Calculations on LiBeN in P-6m2 with hybrid DFT (HSE06) yield a theoretical Eg of 2.29 eV.
Calculations on Mn6ReN2H7 in Fm-3m with r²SCAN+rVV10 yield an average volume per atom of 8.8 Å³ per atom.
With DFT-PBE, we obtain for MnS3 in Pnma a ρ_calc of 3.86 g/cm3, a formation energy ΔEcp relative to the most competing phases of 222 meV per atom, a cohesive energy of 3.48 eV atom⁻¹ and a density of states at the Fermi energy of 0.38 per eV per atom.
Calculations on Fe4K3S6 in C2/m (element: Fe) with PBEsol+U+V yield an average Hubbard interaction ⟨U⟩ by the linear-response (LR) method of 5.77 eV, a mean linear-response V (metal–ligand) of 0.38 eV and a PBEsol+U+V d-orbital weight at the VBM of 14 %.
Calculations on RuTiMn2O6 in R-3 with r²SCAN+U (remark: the magnetic order is undecided) yield a maximum local magnetic moment of 4.13 μ_B, a magnetization of 0.00 T, a magnitude of the spin polarisation of the Fermi-level density of states of 0.0 % and a ferromagnetic stabilization energy relative to the lowest competing magnetic order of -1 meV per magnetic atom.
With DFT (r2SCAN), we obtain for Hf2BiNaO6 in Pmc21 a net magnetic moment μ of 0.00 Bohr magnetons per atom.
Calculations on MgRbSb in P4/nmm with r²SCAN+rVV10 yield a ρ_calc of 3.83 g/cm3, a formation energy ΔEcp relative to the most competing phases of -116 meV per atom and a cohesive energy of 2.55 eV atom⁻¹.
With DFT (r2SCAN), we obtain for FeTiAs in I4/mmm a ρ_calc of 6.86 g/cm3, a cohesive energy of 4.77 eV atom⁻¹ and a density of states at the Fermi energy of 0.48 per eV per atom.
Calculations on pyrite-type MnTe2 with DFT (r2SCAN) yield an average volume per atom of 28.0 Å³ per atom. Experimentally, it has a volume of 27.89 Å³/atom (diffraction).
With r²SCAN+U, we obtain for Mn3Tl9LiF24 in P4/mmm a ρ_calc of 6.72 g/cm3 and a formation energy ΔEcp relative to the most competing phases of 14 meV per atom.
With r²SCAN+rVV10, we obtain for Lu2CCl2 in R-3m an E_exfol of 15.0 meV/Å^2.
With r²SCAN+U, we obtain for Na2CrCl4 in Ibam a ΔHf of -1.69 eV atom⁻¹.